Formula	Symmetry	Case	Method	Remark	Result	observed
cubic AlF₃	Pm3̄m, no. 221	-	PBE	-	atomic volume 12.0 Å^3/atom	AlF3 (R-3c): volume 10.90 Å³/atom (diffraction)
hexagonal AlWHfC	P6̄m2, no. 187	at 8 GPa	PBEsol	-	cell parameter a 3.066 Å; c 13.65 Å; density 12.00 g/cm3; avg. NN distance r_NN 2.308 Å	-
rhombohedral AlBAs₂	R3m, no. 160	on the lattice of GaBAs2	LDA	without LO-TO splitting	top zone-centre optical mode 653 cm⁻¹	-
wolframite-type TaScO₄	-	-0.8% biaxial strain in the (100) plane	PET-OMat-S (machine-learned potential)	-	atomic volume 11.9 Å^3/atom	-
cubic FeMn₂Sb	F4̄3m, no. 216	-	PBEsol	doubtful	bulk modulus B_0 192 GPa	-
Cs2PbF6	Fm-3m	on the lattice of Cs2GeF6	PBE	-	static dielectric constant 6.1	-
tetragonal Ti₂SrPbO₆	P4mm, no. 99	-	PBE	-	lowest zone-center optical phonon frequency (negative if imaginary) -48.79 cm⁻¹; average high-frequency dielectric constant 6.541; mean long-wavelength refractive index 2.558; birefringence (n_e − n_o) -0.182	Pb0.5Sr0.5TiO3 (alloy): refractive index 2.27 (film, at 532 nm)
trigonal Au₃RbSe₂	P3̄m1, no. 164	-	PET-OMAD-S (machine-learned potential)	-	lowest zone-center optical phonon frequency (negative if imaginary) 36.43 cm⁻¹	-
tetragonal ordered InP₀.₅Sb₀.₅	P4̄m2, no. 115	at 3 GPa	MACE-MPA-0 (machine-learned potential)	-	atomic volume 29.5 Å^3/atom	-
monoclinic NiCo₂RuSi₈	C2/m, no. 12	-1% biaxial strain in the (010) plane	GFN1-xTB (tight binding)	-	atomic volume 14.4 Å^3/atom	-
cubic Au₃Co	Pm3̄m, no. 221	-	PBEsol	not the ground state	density 17.35 g/cm3; avg. NN distance r_NN 2.802 Å; cell parameter a 3.962 Å; mean bond length between the Au site and its 12 nearest neighbours 2.802 Å	-
hexagonal Fe₄MnNb	P6̄m2, no. 187	+3% biaxial strain in the (0001) plane, other dimensions held	PBE	-	electronic DOS in a window of about ±0.4 eV centered on the Fermi energy 0.941 states/eV per atom; spin polarization near the Fermi level 1.58 %; maximum spin magnetic moment on a single atom 3.406 μB; E(ε) − E(0) 23.68 meV atom⁻¹; mean biaxial stress (tension positive) 9.813 GPa	-
hexagonal HfC	P6₃mc, no. 186	-	PET-OMAD-S (machine-learned potential)	-	atomic volume 14.5 Å^3/atom	-
kesterite SnZnCu₂Se₄	-	-2.25% biaxial strain in the (001) plane	r2SCAN	-	atomic volume 22.7 Å^3/atom	unstrained SnZnCu2Se4 (I-42m): volume 22.93 Å³/atom (diffraction)
rhombohedral InSbNi₂O₆	R3, no. 146	-2% biaxial strain in the (0001) plane	PBEsol	-	maximum spin magnetic moment on a single atom 1.361 μB; E(ε) − E(0) 8.121 meV atom⁻¹; mean biaxial stress (tension positive) -5.767 GPa	unstrained InSbNi2O6 (trigonal corundum-related Ni3TeO6 type, R3): ordered moment 1.89 μB (for Ni, 1.7 K, neutron powder diffraction)
Sb3N5	Cmcm	-1.2% uniaxial strain along [001]	AM05	doubtful: the gap is so narrow that the bands may be inverted	average electron effective mass 0.09 m_e	-